{"formula": "Cu3Au-type TiPt3", "xc": "DFT (PBEsol)", "volume [Å³/atom]": 14.8, "observed": "volume 14.80 Å³/atom (diffraction)"}
{"formula": "ordered Zn0.25Cd0.75P2", "sg": "C222, orthorhombic", "xc": "PET-OMAD-S (machine-learned potential)", "volume [Å³/atom]": 20.8}